First-principles data

When B6 Ca10 Ge16 O51 [Pba2] is calculated with HSE06+D3, the computed VBM–CBM gap is 5.11 eV. When La10OSe14 [I41/acd] is calculated with revPBE, the cell volume per atom is 27.8 Å³/atom. Experimentally, La10OSe14 (I41/acd) has a volume of 26.70 Å³/atom (293 K, diffraction). We ran PBE+D3 on ZrS3 [P21/m] (remark: the highest of several in any direction) and found that its wavenumber of the LO mode at the zone centre is 514 cm⁻¹. We ran BLYP on rock-salt rubidium iodide [Fm3̄m] and found that its cell volume per atom is 56.2 Å³/atom. Experiment gives RbI (Fm-3m) a volume of 49.21 Å³/atom (diffraction). When β-tripotassium hexafluoroaluminate is calculated with HSEsol, the computed smallest direct band-gap energy Eg,dir is 8.85 eV. We ran HSE06+D3 on B1 strontium monoxide and found that its ΔEf is -2.96 eV atom⁻¹. Measurements on it find a formation enthalpy of -592 kJ/mol (298 K). We ran HSEsol on PbCl2-type tin dichloride and found that its length of lattice vector a is 7.827 Å, its length of lattice vector b is 4.275 Å and its cell length c is 9.491 Å. Measurements on it find a = 7.793, b = 4.43, c = 9.207 Å (diffraction, on the paper's own axes). When caesium silver bismuth bromide double perovskite is calculated with revTPSS (remark: without LO-TO splitting), the highest optical phonon frequency at Γ is 168 cm⁻¹. In the lab, it shows a highest zone-centre phonon of 175 cm⁻¹ (single crystal, Raman spectroscopy at 532 nm). We ran PBEsol on Br1 Cd1 Hg1 S1 [Cmmm] and found that its cell volume per atom is 26.6 Å³/atom. We ran LDA on monoclinic tungsten(IV) oxide and found that its cell volume per atom is 10.8 Å³/atom. Experimentally, it has a volume of 11.09 Å³/atom (diffraction). When CuAl2-type dimanganese boride is calculated with optB86b-vdW, the cell volume per atom is 8.7 Å³/atom. Measurements on Mn2B (I4/mcm) find a volume of 9.29 Å³/atom (diffraction). We ran BLYP on As1 Rb3 S11 Ta2 [Cc] (remark: it relaxed far from the starting structure) and found that its ΔEf is -0.90 eV atom⁻¹. We ran PBE on orthorhombic Ag₈SnSe₆ (remark: it relaxed far from the starting structure) and found that its cell volume per atom is 24.1 Å³/atom. Experiment gives it a volume of 22.80 Å³/atom (diffraction). We ran BLYP on cubic mercury(II) telluride [F4̄3m] and found that its ΔEf is -0.04 eV atom⁻¹. In experiments on it, the formation enthalpy is -33.9 kJ/mol (298 K). When terbium tetraboride [P4/mbm] is calculated with BLYP, the bulk modulus B0 is 170 GPa. In the lab, it shows a bulk modulus of 176.1 GPa (powder, 295 K, diamond-cell XRD to 10 GPa). When cubic Laves phase cerium dialuminide is calculated with LDA, the ΔEf is -0.40 eV atom⁻¹. Experiment gives it a formation enthalpy of -175.73 kJ/mol (298 K). We ran LDA on Pb1 Se2 Ta1 [P6̄m2] and found that its magnetization M is 0.00 μB/atom. When europic fluoride [Pnma] is calculated with r2SCAN+D3, the cell volume per atom is 12.6 Å³/atom. When it is measured, the volume is 12.74 Å³/atom (diffraction). When orthoferrite samarium ferrite [Pnma] is calculated with HSE06 (remark: in its own antiferromagnetic order; 4f moments left out), the magnetization M is 0.00 μB/atom. Experimentally, SmFeO3 (Pnma) has a saturation moment per atom of 0.0082 μB (orthoferrite, in a saturating field, weak ferromagnetic moment of canted antiferromagnet). We ran PBE0 on Rh2 Sn1 V1 [I4/mmm] and found that its spin magnetic moment of V is 2.05 Bohr magnetons. We ran r2SCAN+D3 on NdVO4 [I41/amd] and found that its cell volume per atom is 14.4 Å³/atom. In experiments on it, the volume is 14.39 Å³/atom (diffraction). We ran HSE06, corrected for spin-orbit coupling on bismuth copper selenium oxide [P4/nmm] and found that its computed VBM–CBM gap is 0.74 eV. Experimentally, it has a band gap of 0.8 eV (tetragonal ZrCuSiAs type, powder, 300 K, UV-Vis diffuse reflectance). When orthorhombic zinc monoantimonide [Pbca] is calculated with r2SCANh, the shear modulus of a randomly oriented polycrystal is 36.9 GPa, the Young's modulus of a randomly oriented polycrystal is 90.9 GPa, the isotropic Poisson ratio ν is 0.233, the second-order elastic constant C11 is 104 GPa, the second-order elastic constant C12 is 33.1 GPa and the second-order elastic constant C13 is 32.7 GPa. As measured, it has a shear modulus of 32.2 GPa (at 300 K, from ultrasonic elastic constants), a Young's modulus of 80.6 GPa (single crystal, 300 K, Hill average of ultrasonic elastic constants) and a Poisson's ratio of 0.253 (single crystal, 300 K, Hill average of ultrasonic elastic constants). When ScCl3 [R-3] is calculated with PBE0, the cell volume per atom is 30.5 Å³/atom. Experiment gives it a volume of 26.11 Å³/atom (293 K, diffraction).